We ran LDA on GeO₅W (Pmma, No. 51) (uniaxial [100] strain of +0.5%) and found that its energy relative to the unstrained cell is 0.250 meV/atom and its uniaxial stress, positive in tension is 1.501 GPa. We ran PBEsol on Bi₂CaPb (P4/mmm, No. 123) and found that its lowest optical phonon at the zone centre (negative if imaginary) is 55.38 cm⁻¹. We ran optB88-vdW on NaPb (R-3m) and found that its formation energy is -0.12 eV per atom. When NaPb (I41/acd) is measured, the formation enthalpy is -45.9 kJ/mol, or -0.238 eV/atom (298 K). We ran PBEsol on Al₃N₈Ta₃ (Pm, No. 6) (ε_biax = -0.75% in the (001) plane) and found that its energy relative to the unstrained cell is 1.110 meV/atom and its mean in-plane stress, positive in tension is -1.704 GPa. We ran GFN1-xTB (tight binding) on GeSi₄Sn₃ (P2, No. 3) (ε_biax = -2% in the (001) plane) and found that its volume is 24.3 Å³ per atom. When MnCr2O4 (F-43m) (-1% biaxial strain in the (001) plane) is calculated with r2SCAN, the theoretical band gap is 1.74 eV. Experiment gives unstrained MnCr2O4 (Fd-3m) a band gap of 2.5 eV (single crystal, 10 K, optical conductivity onset from reflectivity). When a 2D form of HfSSe₃Ta (biaxial strain ε∥ = -0.8%) is calculated with PBEsol (remark: doubtful), the work function is 4.99 eV. We ran PBE on CGePbSn (Pmm2, No. 25) and found that its density of states within about 0.2 eV of the Fermi level is 0.338 states/eV per atom and its mean Fermi velocity is 6.297 10⁵ m/s. We ran rVV10 on Ge₂SSe (Pmn2₁, No. 31) and found that its bulk modulus is 29 GPa. We ran PBEsol on MnCoW2O8 (P2) (-2.25% uniaxial strain along [001]) and found that its largest spin moment on one atom is 4.090 μB, its energy relative to the unstrained cell is 3.790 meV/atom and its uniaxial stress, positive in tension is -4.779 GPa. When LiNaSe₂ (P6₃/mmc, No. 194) is calculated with HSEsol, the theoretical band gap is 1.26 eV. When NbWV2O8 (Cmm2) (-1.2% biaxial strain in the (100) plane) is calculated with SevenNet-0 (machine-learned potential) (remark: doubtful: it relaxed to a cell whose proportions differ from the given one's by over 8%), the energy relative to the unstrained cell is 4.526 meV/atom and the mean in-plane stress, positive in tension is -5.333 GPa. When CuAu-ordered CuInS2 (P-4m2) is calculated with PET-OMAD-S (machine-learned potential), the bulk modulus is 73 GPa. Experimentally, CuInS2 (chalcopyrite, I-42d) has a bulk modulus of 71.1 GPa. When ZnSiN2 (P3m1) is calculated with PBE, the volume is 10.8 Å³ per atom. We ran r2SCAN on BiK₂NbO₆ (Pmm2, No. 25) (in the unit cell of K₂TaNbO₆) and found that its density of states within about 0.2 eV of the Fermi level is 0.074 states/eV per atom. When LaNiSi (I4₁md, No. 109) (ε_biax = -1.5% in the (001) plane) is calculated with r2SCAN, the volume is 20.1 Å³ per atom. When AlInO₃ (R3c, No. 161) (ε_biax = +0.5% in the (10-10) plane) is calculated with LDA, the hole mass (harmonic mean over directions) is 2.472 m_e, the energy relative to the unstrained cell is 0.549 meV/atom and the mean in-plane stress, positive in tension is 1.724 GPa. When Al₈Ru₄Y (I4/mmm, No. 139) is calculated with PBEsol, the density is 5.816 g/cm³, the mean distance to the nearest neighbour is 2.619 Å, the lattice constant a is 8.626 Å, the lattice constant c is 5.442 Å and the mean distance from the Ru site to its 10 nearest neighbours is 2.633 Å. We ran LDA on AlN₃ScY (P3m1, No. 156) (uniaxial [1-100] strain of +1.2%) and found that its mean transverse strain is -0.296 %. We ran BLYP on MoP₃SbW (Cm, No. 8) and found that its density of states within about 0.2 eV of the Fermi level is 0.206 states/eV per atom. When rocksalt CZr (Fm-3m, No. 225) is calculated with PBE, the elastic constant C44 is 155.7 GPa, the Poisson's ratio (Hill average) is 0.210, the longitudinal speed of sound in a polycrystal is 8.255 km/s, the transverse speed of sound in a polycrystal is 5.001 km/s and the elastic Debye temperature is 700.2 K. Measurements on CZr (Fm-3m) find a C44 of 159.3 GPa (rock salt, single crystal), a Poisson's ratio of 0.2, a longitudinal speed of sound of 8.24 km/s (298 K) and a Debye temperature of 617 K (NaCl type, 298 K, diffraction, X-ray Debye-Waller factors). When Cd2SSe (Pmn21) (on the lattice of Sn2SSe) is calculated with r2SCAN+rVV10, the mean distance to the nearest neighbour is 2.642 Å and the mean distance from the Cd site to its 3 nearest neighbours is 2.689 Å. We ran PBE on SrTl (Pm-3m, No. 221) and found that its volume is 35.2 Å³ per atom. In the lab, it shows a volume of 32.92 Å³/atom (diffraction). When AsIn₃PSb (Cm, No. 8) (ε_biax = +0.75% in the (001) plane) is calculated with PBE, the energy relative to the unstrained cell is 0.836 meV/atom and the mean in-plane stress, positive in tension is 0.587 GPa. When Y2GaSn2Sb (Amm2) is calculated with PET-OMAD-S (machine-learned potential), the formation energy is -0.63 eV per atom. We ran LDA on HfMo4N5 (C2/m) and found that its density of states within about 0.2 eV of the Fermi level is 0.373 states/eV per atom. When CuO₂Sn (P4mm, No. 99) is calculated with r2SCAN, the density of states within about 0.2 eV of the Fermi level is 0.370 states/eV per atom and the mean Fermi velocity is 3.777 10⁵ m/s. We ran HSE06 on CdTe (uniaxial [001] strain of +0.5%) and found that its theoretical band gap is 1.16 eV. In experiments on unstrained CdTe (F-43m), the band gap is 1.47 eV (300 K). We ran LDA on CCr₂Fe₂ (P4/mmm, No. 123) (uniaxial [001] strain of +1%) (remark: doubtful: the average over energy may be far from the value at the Fermi level itself, and can even change the other way) and found that its density of states within about 0.2 eV of the Fermi level is 0.897 states/eV per atom. We ran r2SCAN on a 2D form of HfS₂ (biaxial strain ε∥ = +1.5%) and found that its mean distance to the nearest neighbour is 2.560 Å, its height between the outermost atoms is 2.820 Å, its shortest distance from Hf to its first shell of neighbours is 2.560 Å and its longest distance from Hf to its first shell of neighbours is 2.560 Å. We ran PBEsol on Sn2Ge3SiN8 (Cm) (-1.2% uniaxial strain along [001]) and found that its volume is 10.7 Å³ per atom. We ran r2SCAN on LiBiV4O12 (P-1) (at 7.5 GPa) and found that its theoretical smallest direct gap is 1.523 eV.